{"compound": "CaAgZn2Al2", "space_group": "P-3m1", "method": "r2SCAN", "energy of formation [eV/atom]": -0.2}
{"compound": "La4CoAg", "space_group": "C2/c", "method": "r2SCAN", "energy of formation [eV/atom]": -0.1}
{"compound": "TlMnNpCl6", "space_group": "P-31c", "method": "r2SCAN+U+rVV10", "energy of formation [eV/atom]": -1.8}
{"compound": "Zr6CuAu", "space_group": "Pm-3", "method": "r2SCAN", "energy of formation [eV/atom]": -0.2}
{"compound": "Ra2SrTi3O9", "space_group": "Cmm2", "method": "r2SCAN", "energy of formation [eV/atom]": -3.3}
{"compound": "Cu2NiSn", "space_group": "P4/mmm", "method": "r2SCAN", "energy of formation [eV/atom]": 0.0, "lab value": "Cu2NiSn (alloy, Fm-3m): formation enthalpy = -56.39 kJ/mol (298 K, tin solution drop calorimetry)"}
{"compound": "LiHfAu", "space_group": "P4/nmm", "method": "r2SCAN", "energy of formation [eV/atom]": -0.5}
{"compound": "Fr5IrO6", "space_group": "C2/m", "method": "r2SCAN", "energy of formation [eV/atom]": -1.2}
{"compound": "NiIrB", "space_group": "F-43m", "method": "r2SCAN", "energy of formation [eV/atom]": -0.2}
{"compound": "Cs3Bi(AsO4)2", "space_group": "P-3m1", "method": "r2SCAN", "energy of formation [eV/atom]": -1.7}
{"compound": "La6ScTe8", "space_group": "R-3", "method": "r2SCAN+rVV10", "energy of formation [eV/atom]": -1.7}
{"compound": "Y2CuIn", "space_group": "Fm-3m", "method": "r2SCAN", "energy of formation [eV/atom]": -0.4}
{"compound": "Hf6RuGa2", "space_group": "P-62m", "method": "r2SCAN", "energy of formation [eV/atom]": -0.4}
{"compound": "CsNaMn2Br6", "space_group": "C2/c", "method": "r2SCAN+U+rVV10", "energy of formation [eV/atom]": -1.5}
{"compound": "ScRh2Ge", "space_group": "I4/mmm", "method": "r2SCAN", "energy of formation [eV/atom]": -0.9}
{"compound": "Tm5NiPb3", "space_group": "P63/mcm", "method": "r2SCAN", "energy of formation [eV/atom]": -0.6}